First-principles data

Compound & Symmetry & Theory & Result & lab value \\
\hline
BaSi4 & R-3m & DFT (r2SCAN) & formation energy -0.2 eV per atom & - \\
Li2SrTa2O7 & I4/mmm & DFT (r2SCAN) & volume per atom 12 Å^3/atom & volume 11.83 Å³/atom (diffraction) \\